Computed values

* WMo3Ru4 (space group P-6m2, no. 187): MACE-MPA-0 (machine-learned potential) second-order elastic constant C44 71.40 GPa, Poisson's ratio (Voigt–Reuss–Hill average) 0.362, speed of sound (longitudinal, polycrystalline) 5.646 km/s, transverse sound velocity vt of the polycrystalline aggregate 2.627 km/s, Debye temperature ΘD from the average sound velocity 357.7 K
* HfPd2Ag (space group I4/mmm, no. 139): HSE06 hybrid DFT formation energy per atom -0.7 eV atom⁻¹
* Ni2VPO7 (space group Cm, no. 8): PBEsol+U magnetic moment per atom 0.4 μ_B/atom
* Pb2ZnSe2Te (space group P-3m1, no. 164): PET-MAD-S 1.6 (machine-learned potential) (remark: without LO-TO splitting) highest optical phonon frequency at Γ 163 cm⁻¹
* Sc6Ir3Ni2Pd (space group Cmmm, no. 65): DFT-LDA (remark: doubtful: it includes the strain energy of another functional's geometry) formation energy per atom -0.8 eV atom⁻¹
* Ba4Ga4Al3Si (space group I-42m, no. 121): MACE-MPA-0 (machine-learned potential) formation energy per atom -0.4 eV atom⁻¹
* Sc4SnO2Se (space group P-6m2, no. 187): DFT (PBEsol) (remark: without LO-TO splitting) highest optical phonon frequency at Γ 413 cm⁻¹
* TiN (space group P63/mmc), started as P63/mmc: DFT-LDA atomic volume 11 A^3/atom; vs experiment: TiN (Fm-3m): volume = 9.51 Å³/atom (diffraction)
* AgCNS (space group Pnnm), -1.5% biaxial strain in the (001) plane: MACE-MPA-0 (machine-learned potential) (remark: without LO-TO splitting) highest optical phonon frequency at Γ 2144 cm⁻¹; vs experiment: unstrained AgCNS (C2/c): highest zone-centre phonon = 2150 cm⁻¹ (powder, Raman)
* SiC (carborundum) (space group Cmmm, no. 65), at 6 GPa: GFN1-xTB (tight binding) atomic volume 15 A^3/atom; vs experiment: SiC (R3m) at ambient pressure: volume = 10.35 Å³/atom (diffraction)
* Ta2RhPd (space group P4/mmm): HSE06 hybrid DFT bulk elastic modulus 238 GPa
* Li2ZnSc2Se4S (space group Cm): HSE06 hybrid DFT computed E_gap 3.4 eV
* TiCoNiAl (space group Pmmm, no. 47): PET-OMat-S (machine-learned potential) formation energy per atom -0.5 eV atom⁻¹
* ScZn2Ga (space group P4/mmm, no. 123): HSE06 hybrid DFT (remark: doubtful: it includes the strain energy of another functional's geometry) formation energy per atom -0.4 eV atom⁻¹
* Ti (titanium) (space group Ibam, no. 72): GFN1-xTB (tight binding) atomic volume 19 A^3/atom; vs experiment: Ti (P63/mmc): volume = 17.64 Å³/atom (diffraction)
* CsAuSe (space group Cmcm, no. 63): DFT-LDA average electron effective mass 0.33 mₑ